DFT results

monoclinic Au6Sb3Te2Se [Cm] by PET-OMAD-S (machine-learned potential) → average volume per atom 23 A^3/atom
monoclinic potassium fluoroselenite (KSeO2F) [P21/m], +1.6% axial strain in the [100] direction by MACE-MPA-0 (machine-learned potential) → average volume per atom 21 A^3/atom
rhombohedral Ba2SrSi6 [R-3] by DFT (LDA) → average volume per atom 24 A^3/atom
trigonal Ti2SiMoC4 [P3m1] by mBEEF → average volume per atom 12 A^3/atom
rhombohedral LaAgNiZn [R3m] by r²SCAN+SOC → average volume per atom 20 A^3/atom
orthorhombic ordered Ga0.25Al0.75P0.75As0.25 [Pmm2] by OFR2 → average volume per atom 21 A^3/atom
La3SbBiAs [C2/c], at 1.5 GPa by DFT (LDA) → average volume per atom 31 A^3/atom
monoclinic Ca2IrPtZn [Cm] by DFT-PBEsol → average volume per atom 20 A^3/atom
HfVO4 [I41md] by DFT-r2SCAN → average volume per atom 11 A^3/atom
cubic Zr3TiC [Pm-3m] by SevenNet-l3i5 (machine-learned potential) → average volume per atom 19 A^3/atom
orthorhombic Li4CuNBrCl [Imm2] by DFT (LDA) → average volume per atom 15 A^3/atom
Li3Sb [Fm-3m] by WC → average volume per atom 17 A^3/atom; vs expt.: volume = 17.64 Å³/atom (diffraction)
tetragonal ScNi2P2 [I4/mmm] by PET-OMat-S (machine-learned potential) → average volume per atom 13 A^3/atom
trigonal HfW3Se7Te [P3m1] by r²SCAN+D3(BJ) → average volume per atom 22 A^3/atom
ScIr2Ga [Fm-3m], -1% biaxial strain in the (110) plane by SCAN+rVV10 → average volume per atom 14 A^3/atom
YSeI [Pmmn], -1% biaxial strain in the (001) plane by HSE06+D3 → average volume per atom 36 A^3/atom
titanite-type CaGe2O5 [C2/c], -1% biaxial strain in the (001) plane by SevenNet-0 (machine-learned potential) → average volume per atom 12 A^3/atom; vs expt.: unstrained CaGe2O5 (P1): volume = 11.28 Å³/atom (diffraction)
monoclinic Pb3SnSSe3 [Cm] by DFT-HSE06 → average volume per atom 28 A^3/atom
cubic K2RbIrH6 [Fm-3m] by DFT-r2SCAN → average volume per atom 15 A^3/atom
Hg2ZnSeTe2 [Imm2], -2.4% uniaxial strain along [100] by DFT-HSE06 → average volume per atom 31 A^3/atom
orthorhombic ordered AlP0.25Sb0.75 [Amm2] by DFT-r2SCAN → average volume per atom 27 A^3/atom
orthorhombic ordered Mg0.5Cd0.25Hg0.25S0.5Se0.5 [Pmm2], (010) in-plane biaxial strain of +3% by DFT-PBEsol → average volume per atom 26 A^3/atom
monoclinic BaMnSO [P21/m] by DFT-HSE06 → average volume per atom 20 A^3/atom
tetragonal CsAgC2 [P4/mmm] by r²SCAN+rVV10 → average volume per atom 30 A^3/atom
MgSiS3 [R-3] by MACE-MPA-0 (machine-learned potential) → average volume per atom 18 A^3/atom
tetragonal LuNi2Si2 [I4/mmm] by DFT-HSE06 → average volume per atom 14 A^3/atom
orthorhombic Ta3Au [Cmmm] by revTPSS → average volume per atom 17 A^3/atom; vs expt.: Ta3Au (Pm-3n): volume = 17.78 Å³/atom (diffraction)
tetragonal La2FeAlO6 [I4/m] by SevenNet-0 (machine-learned potential) (remark: not the ground state) → average volume per atom 12 A^3/atom
B2NSb [R3m] by DFT-HSE06 → average volume per atom 12 A^3/atom
orthorhombic RbKAuBi [Ama2] by r²SCAN+D3(BJ)-ATM → average volume per atom 37 A^3/atom
CoSn2 [Fm-3m] by LAK → average volume per atom 20 A^3/atom; vs expt.: CoSn2 (I4/mcm): volume = 18.42 Å³/atom (diffraction)
Ga2Se2Te [I41md], -0.5% uniaxial strain along [001] by r²SCAN-L → average volume per atom 29 A^3/atom; vs expt.: unstrained Ga2Se2Te (I41md): volume = 28.26 Å³/atom (diffraction)